DFT results

Task: estimate the PBEsol result for BiSbO3 in P21/c.
Answer: density 7.33 g/cm^3

Q: What does r2SCAN give for C14 ErMg2?
A: The density is 4.73 g/cm^3 and the density of states at the Fermi level is 0.86 per eV per atom.

Q: What does r2SCAN give for ordered Mg0.4Zn0.6Pt in Pmmm?
A: The density is 13.85 g/cm^3, the energy above the lowest-energy combination of other phases is 15 meV atom⁻¹, the cohesive energy per atom is 4.37 eV atom⁻¹ and the density of states at the Fermi level is 0.21 per eV per atom.

Task: estimate the r2SCAN, for the best-conducting or the mean polarisation result for CaIn7Sn in Cm.
Answer: lowest plasmon energy ħω_p (highest-conductivity or averaged polarization) 11.57 eV

Task: estimate the r2SCAN, from the Fermi surface result for alpha-NbPd3.
Answer: mean intraband plasma frequency 4.53 eV

Q: What does r2SCAN give for Ag2W2O7 in P-1?
A: The magnetization M is 0.00 μB per atom.

Task: estimate the r2SCAN result for molybdenum dioxide in Pbcn.
Answer: magnetization M 0.00 μB per atom

Task: estimate the rev-vdW-DF2 result for orthorhombic stannous fluoride.
Answer: V/N 17.7 A^3/atom
In experiments on it, the volume is 18.11 Å³/atom (diffraction).

Q: What does HSE06 give for RbLi3TiSe4 in P-43m?
A: The theoretical Eg is 3.36 eV.

Task: estimate the HSE06 result for B-beta cesium tin iodide.
Answer: theoretical minimum vertical gap between the valence and conduction bands 0.83 eV

Q: What does r2SCAN+D4 give for HgIF in Cmc21?
A: The magnetization M is 0.00 μB per atom.

Task: estimate the r2SCAN+rVV10 result for Tl2SeO3 in P321.
Answer: enthalpy of formation -0.90 eV atom⁻¹

Q: What does rev-vdW-DF2 give for IBrCl in P21/c?
A: The V/N is 32.3 A^3/atom.

Q: What does HSE06 give for MgSb2Se4 in Fd-3m?
A: The theoretical minimum vertical gap between the valence and conduction bands is 1.83 eV.

Task: estimate the HSE06 result for (HF)4(ClF) in Cm.
Answer: theoretical Eg 5.46 eV

Q: What does r2SCAN+rVV10 give for ordered Mg0.5Hg0.5Se in P-4m2?
A: The theoretical Eg is 1.03 eV.

Task: estimate the r2SCAN result for Sr2LuSbO6 in R-3 (remark: without LO-TO splitting).
Answer: highest phonon wavenumber at q = 0 (without LO–TO splitting) 766 1/cm

Q: What does PBEsol give for CaPb2AuO6 in Cmmm?
A: The enthalpy of formation is -1.25 eV atom⁻¹.

Task: estimate the r2SCAN+rVV10, from the optical spectrum result for Nb9Pd in R-3m.
Answer: Drude plasma frequency 4.63 eV

Task: estimate the PBE result for Zr3Os2Pt in P-3m1.
Answer: magnetization M 0.00 μB per atom

Q: What does r2SCAN give for Cs2Pb2Si4O11 in C2/m?
A: The V/N is 18.1 A^3/atom.

Q: What does r2SCAN give for YBeAl2B in I4mm?
A: The magnetization M is 0.00 μB per atom.

Task: estimate the r2SCAN+rVV10 result for NaMgSb in P4/nmm.
Answer: enthalpy of formation -0.64 eV atom⁻¹

Q: What does r2SCAN give for Zr5CdPb3 in P63/mcm?
A: The V/N is 22.7 A^3/atom.

Task: estimate the r2SCAN result for Ga2AsSeBr in Pmn21.
Answer: average electron effective mass 0.24 m_e

Task: estimate the r2SCAN+rVV10 result for In2N in P3m1.
Answer: solar absorptivity of a planar surface 33 %, −Re(ε)/Im(ε) at a wavelength of 633 nm 0.00, R(633 nm) 69 %, T_vis (daylight, 10 nm thick film) 19 % and reflectance contrast between polarisations at 633 nm 15 points

Task: estimate the HSE06 result for Li2HgI4 in P-4m2.
Answer: theoretical Eg 2.73 eV

Task: estimate the r2SCAN+rVV10 result for CaIn2As2 in P63/mmc.
Answer: enthalpy of formation -0.77 eV atom⁻¹

Task: estimate the r2SCAN+rVV10 result for Na3HTe in P63/mmc.
Answer: density 3.15 g/cm^3, energy above the lowest-energy combination of other phases 25 meV atom⁻¹ and cohesive energy per atom 2.42 eV atom⁻¹

Q: What does r2SCAN+rVV10 give for Hg5O in P-3m1?
A: The magnetization M is 0.00 μB per atom.

Q: What does Boltzmann transport with scattering in proportion to the density of states (r2SCAN's bands fitted to HSE06's, without spin-orbit coupling) give for ordered ZrSe1.5S1.5 in Pm (temperature: 300, bands: hse06, doping: 19)?
A: The thermoelectric power for 10¹⁹ electrons/cm³ at 300 K in the DOS scattering model is -269 μV K⁻¹ and the Seebeck coefficient at 300 K and a hole concentration of 10¹⁹ cm⁻³ (scattering rate proportional to the DOS) is 226 μV K⁻¹.

Task: estimate the r2SCAN, from the optical spectrum result for α-molybdenum diboride in P6/mmm.
Answer: Drude plasma frequency 8.41 eV